{"formula": "CuLiAs", "sg": "P4/nmm", "xc": "anisotropic Eliashberg theory in PBEsol", "Tc obtained by solving the anisotropic Eliashberg equations [K]": 0.0}
{"formula": "Pd2Ni2Ac3La", "sg": "Pmm2", "xc": "anisotropic Eliashberg theory in PBEsol", "Tc obtained by solving the anisotropic Eliashberg equations [K]": 0.5}
{"formula": "Ba2Cu2Se", "sg": "R-3m", "xc": "anisotropic Eliashberg theory in PBEsol", "Tc obtained by solving the anisotropic Eliashberg equations [K]": 0.0}
{"formula": "In2MoZr2Li", "sg": "P4/mmm", "xc": "anisotropic Eliashberg theory in PBEsol", "Tc obtained by solving the anisotropic Eliashberg equations [K]": 6.5}
{"formula": "ZrGe3", "sg": "Cmcm", "xc": "anisotropic Eliashberg theory in PBEsol", "Tc obtained by solving the anisotropic Eliashberg equations [K]": 0.2}
{"formula": "CdBa2", "sg": "I4/mmm", "xc": "anisotropic Eliashberg theory in PBEsol", "Tc obtained by solving the anisotropic Eliashberg equations [K]": 0.3}
{"formula": "Rh2Ru2Li", "sg": "R-3m", "xc": "anisotropic Eliashberg theory in PBEsol", "Tc obtained by solving the anisotropic Eliashberg equations [K]": 0.0}
{"formula": "1T-TiSe2", "xc": "anisotropic Eliashberg theory in PBEsol", "Tc obtained by solving the anisotropic Eliashberg equations [K]": 2.0}
{"formula": "CuTe2", "sg": "Pnnm", "measured": "CuTe2 (Pa-3): superconducting temperature = 1.3 K (roughly, by transport and specific heat, on a single crystal)", "xc": "anisotropic Eliashberg theory in PBEsol", "Tc obtained by solving the anisotropic Eliashberg equations [K]": 1.7}
{"formula": "Hg6ZrCa", "sg": "Fm-3m", "xc": "anisotropic Eliashberg theory in PBEsol", "Tc obtained by solving the anisotropic Eliashberg equations [K]": 1.9}
{"formula": "LaIrP", "sg": "I41md", "measured": "superconducting temperature = 5.3 K", "xc": "anisotropic Eliashberg theory in PBEsol", "Tc obtained by solving the anisotropic Eliashberg equations [K]": 6.0}
{"formula": "ThSi", "sg": "Pnma", "xc": "anisotropic Eliashberg theory in PBEsol", "Tc obtained by solving the anisotropic Eliashberg equations [K]": 0.4}